| compound | space group | case | experiment | method | remark | volume [Å³/atom] |
|---|---|---|---|---|---|---|
| In$_{4}$SbBi$_{3}$ | Amm2, orthorhombic | - | - | SevenNet-l3i5 (machine-learned potential) | - | 31 |
| WMoGe$_{2}$Si$_{2}$ | C2/m, monoclinic | ε$_{biax}$ = +0.75% in the (010) plane | - | DFT (PBEsol) | - | 14 |
| In$_{2}$S$_{3}$ | R$\bar{3}$m, rhombohedral | ε$_{biax}$ = +1.5% in the (0001) plane | unstrained In2S3 (R-3c): volume 21.83 Å³/atom (diffraction) | PET-OMat-S+D3(BJ) (machine-learned potential) | - | 22 |
| ScGaN$_{2}$ | R$\bar{3}$m, rhombohedral | - | - | SevenNet-l3i5 (machine-learned potential) | - | 11 |
| In2GaAlO6 | Cm | - | - | MACE-MPA-0+D3(BJ) (machine-learned potential) | - | 12 |
| TaNbC$_{2}$ | P$\bar{6}$, hexagonal | - | - | DFT (PBEsol) | - | 12 |
| In$_{3}$GaNSb$_{3}$ | Pmm2, orthorhombic | - | - | DFT (PBEsol) | - | 27 |
| Sn$_{3}$GeO$_{8}$ | Immm, orthorhombic | ε$_{biax}$ = +0.5% in the (100) plane | - | r2SCAN meta-GGA | - | 12 |
| Li$_{2}$FeCrF$_{7}$ | Imm2, orthorhombic | - | - | PBE+U | - | 13 |
| Ga2TeSe | P-6m2 | +2% uniaxial strain along [11-20] | - | PET-OMAD-S+D3(BJ) (machine-learned potential) | - | 26 |
| ZrCoBi | F-43m | +1.5% uniaxial strain along [110] | - | DFT-LDA | - | 19 |
| Nb$_{4}$SiCN$_{2}$ | C2/m, monoclinic | - | - | SevenNet-0 (machine-learned potential) | - | 13 |
| 15R-SiC | - | ε$_{biax}$ = -1.5% in the (0001) plane | unstrained SiC (P3m1): volume 10.34 Å³/atom (diffraction) | PET-OMat-S (machine-learned potential) | - | 10 |
| IrPtSi$_{2}$ | Pmn2$_{1}$, orthorhombic | - | - | DFT-LDA | - | 14 |
| CsSrWNbO$_{6}$ | F$\bar{4}$3m, cubic | - | - | r2SCAN meta-GGA | - | 13 |
| Mn$_{4}$N | Pm$\bar{3}$m, cubic | - | volume 11.57 Å³/atom (diffraction) | DFT (PBEsol) | doubtful | 10 |
| Nb2CN | Imm2 | +3% biaxial strain in the (010) plane | - | PET-MAD-S 1.6 (machine-learned potential) | - | 12 |
| NbTe$_{2}$ | R3m, rhombohedral | - | NbTe2 (C2/m): volume 26.20 Å³/atom (diffraction) | DFT-LDA | - | 25 |
| MnCo | Pm$\bar{3}$m, cubic | ε$_{biax}$ = +3% in the (111) plane | - | SCAN | - | 12 |
| InGaSbBi | R3m | +3% biaxial strain in the (10-10) plane | - | DFT (PBEsol) | - | 34 |
| KNaCl$_{2}$ | P$\bar{3}$m1, trigonal | - | - | DFT (PBE) | - | 27 |
| MgCdZn2O4 | P3m1 | - | - | DFT (PBEsol) | - | 13 |
| Li$_{2}$Au$_{3}$Cl$_{6}$ | C2/m, monoclinic | - | - | DFT (PBE) | - | 25 |
| HfZrSe$_{4}$ | P$\bar{4}$m2, tetragonal | - | - | DFT (PBE) | - | 24 |
| InAl$_{3}$N$_{4}$ | Pm, monoclinic | - | - | PET-OMAD-S (machine-learned potential) | - | 12 |
| KSrZrNbO$_{6}$ | P4$_{2}$/mmc, tetragonal | - | - | DFT (PBEsol) | - | 13 |
| HfZr$_{2}$TiN$_{4}$ | Pmm2, orthorhombic | - | - | DFT (PBE) | - | 11 |
| B-Ta2O5 | C2/c | at 2 GPa | Ta2O5 (Pmmm) at ambient pressure: volume 12.73 Å³/atom (diffraction) | vdW-DF-cx | - | 12 |
| Sn$_{2}$PbSi | R3m, rhombohedral | - | - | r2SCAN meta-GGA | - | 33 |
| Pb$_{3}$ZrF$_{10}$ | Pmmm, orthorhombic | - | Pb3ZrF10 (Cmcm): volume 14.49 Å³/atom (diffraction) | DFT-LDA | - | 13 |
| YCd$_{4}$AsO$_{4}$ | P4/mmm, tetragonal | - | - | DFT (PBE) | - | 17 |
| Mg$_{2}$Pb | Fm$\bar{3}$m, cubic | ε$_{biax}$ = +0.75% in the (001) plane | unstrained Mg2Pb (Fm-3m): volume 26.38 Å³/atom (293 K, diffraction) | DFT (PBE) | - | 28 |